Computed values

When Pd2SnPtTe4 (Pm) ((1,1) superlattice) is calculated with DFT (LDA), the average DOS within approximately ±0.4 eV of the Fermi level is 0.516 states/eV per atom.

When PdCuSnBi (P3m1) is calculated with optB88-vdW, the average DOS within approximately ±0.4 eV of the Fermi level is 0.437 states/eV per atom.

When Sn (P6/mmm) is calculated with PW91, the average DOS within approximately ±0.4 eV of the Fermi level is 0.502 states/eV per atom.

We ran PBE+D3(BJ) on Sn2SSeTe2 (P3m1) and found that its average DOS within approximately ±0.4 eV of the Fermi level is 0.422 states/eV per atom.

When Pd is calculated with DFT (LDA) (remark: doubtful), the average DOS within approximately ±0.4 eV of the Fermi level is 1.603 states/eV per atom.

We ran DFT-PBEsol on Au2AgIn (Pmm2) and found that its average DOS within approximately ±0.4 eV of the Fermi level is 0.261 states/eV per atom.

We ran SCAN on AlGaNAs (Pmm2) and found that its average DOS within approximately ±0.4 eV of the Fermi level is 0.128 states/eV per atom.

We ran revTPSS on TaSiC2 (P6_3mc) and found that its average DOS within approximately ±0.4 eV of the Fermi level is 0.329 states/eV per atom.

We ran DFT (r2SCAN) on Y2Ag2MgSn (P3m1) ((2,2) superlattice) and found that its average DOS within approximately ±0.4 eV of the Fermi level is 0.666 states/eV per atom.

We ran DFT-PBEsol on YAl2SiGe (P3m1) (1 + 1 superlattice) and found that its average DOS within approximately ±0.4 eV of the Fermi level is 0.297 states/eV per atom.

When Fe4Co (I4/m) is calculated with DFT-PBEsol, the average DOS within approximately ±0.4 eV of the Fermi level is 0.798 states/eV per atom, the spin polarization near the Fermi level is 9.63 % and the maximum site-projected spin moment is 2.413 μB.

When Pd2PbGe (Pmn21) is calculated with DFT-PBE, the average DOS within approximately ±0.4 eV of the Fermi level is 0.339 states/eV per atom.

When CoIr (P-3m1) ((2,2) superlattice) is calculated with WC, the average DOS within approximately ±0.4 eV of the Fermi level is 1.102 states/eV per atom, the spin polarization near the Fermi level is -3.27 % and the maximum site-projected spin moment is 1.610 μB.

When ScVSiGe (P21) (2 + 2 superlattice) is calculated with WC, the average DOS within approximately ±0.4 eV of the Fermi level is 0.604 states/eV per atom.

When ordered W0.5Mo0.5Ni3 (P-6m2) is calculated with DFT-PBE, the average DOS within approximately ±0.4 eV of the Fermi level is 0.952 states/eV per atom.

When ordered Hf0.5Ti0.5Ge (Pmma) is calculated with DFT-PBE, the average DOS within approximately ±0.4 eV of the Fermi level is 0.529 states/eV per atom.

We ran DFT (r2SCAN) on ordered NiGe0.5Si0.5 (Pmc2_1) and found that its average DOS within approximately ±0.4 eV of the Fermi level is 0.280 states/eV per atom.

When Cd2TeSe (P4/nmm) (2 + 2 superlattice) is calculated with PW91 (remark: doubtful), the average DOS within approximately ±0.4 eV of the Fermi level is 0.278 states/eV per atom.

When AlFeCo2 (P4/mmm) is calculated with DFT (LDA), the average DOS within approximately ±0.4 eV of the Fermi level is 0.649 states/eV per atom, the spin polarization near the Fermi level is -15.62 % and the maximum site-projected spin moment is 2.583 μB. In the lab, CoFe0.5Al0.5 (Pm-3m) shows an ordered moment of 2.68 μB (film, 10 nm, for Fe, 300 K, XMCD sum rules).

When FeCoB2 (Amm2) is calculated with DFT-PBE, the average DOS within approximately ±0.4 eV of the Fermi level is 0.629 states/eV per atom, the spin polarization near the Fermi level is -20.73 % and the maximum site-projected spin moment is 0.910 μB.

When HfZrTi2Si4 (P-1) (2 + 2 superlattice) is calculated with DFT (r2SCAN), the average DOS within approximately ±0.4 eV of the Fermi level is 0.329 states/eV per atom.

When CoNiSi2Ge2 (P4mm) (1 + 1 superlattice) is calculated with SCAN, the average DOS within approximately ±0.4 eV of the Fermi level is 0.245 states/eV per atom.

When L10 NiPd (P4/mmm) (1 + 1 superlattice) is calculated with RPBE, the average DOS within approximately ±0.4 eV of the Fermi level is 1.514 states/eV per atom, the spin polarization near the Fermi level is -65.79 % and the maximum site-projected spin moment is 0.875 μB.

When Ni is calculated with DFT-PBEsol, the average DOS within approximately ±0.4 eV of the Fermi level is 1.526 states/eV per atom, the spin polarization near the Fermi level is -65.59 %, the maximum site-projected spin moment is 0.628 μB, the intraband plasma frequency ω_p (isotropic average) is 7.240 eV and the direction-averaged resistivity scaling figure of merit (ρ_0λ) is 3.909 10⁻¹⁶ Ω m². In the lab, it shows an ordered moment of 0.6 μB (for Ni, reduced to saturation at 0 K) and a plasma energy of 4.9 eV. In the lab, Ni (Fm-3m) shows a product of resistivity and mean free path of 18.3 10⁻¹⁶ Ω m² (film, 295 K, by Fuchs' model, Fuchs-Sondheimer fit of resistivity against thickness).

We ran DFT (LDA) on LaPt2GeSi (P4/nmm) and found that its average DOS within approximately ±0.4 eV of the Fermi level is 0.519 states/eV per atom.

We ran DFT (r2SCAN) on WVN2 (Pmma) and found that its average DOS within approximately ±0.4 eV of the Fermi level is 0.467 states/eV per atom.

We ran DFT-PBE on Ru2Co3Ni3 (P-4m2) and found that its average DOS within approximately ±0.4 eV of the Fermi level is 1.372 states/eV per atom, its spin polarization near the Fermi level is -16.24 % and its maximum site-projected spin moment is 1.642 μB.

We ran PBE+D3(BJ) on Au3CuSb4 (P2/m) and found that its average DOS within approximately ±0.4 eV of the Fermi level is 0.421 states/eV per atom.

When MnFe2Co (Pmmm) is calculated with DFT (LDA), the average DOS within approximately ±0.4 eV of the Fermi level is 0.975 states/eV per atom, the spin polarization near the Fermi level is 39.53 % and the maximum site-projected spin moment is 2.511 μB.

When TiZrN2 (C2/m) is calculated with DFT-PBE, the average DOS within approximately ±0.4 eV of the Fermi level is 0.412 states/eV per atom.

We ran BLYP on ordered Hf0.25Zr0.75C (Cmmm) and found that its average DOS within approximately ±0.4 eV of the Fermi level is 0.157 states/eV per atom.

We ran PW91 on WCo2Al (P4/mmm) and found that its average DOS within approximately ±0.4 eV of the Fermi level is 1.046 states/eV per atom.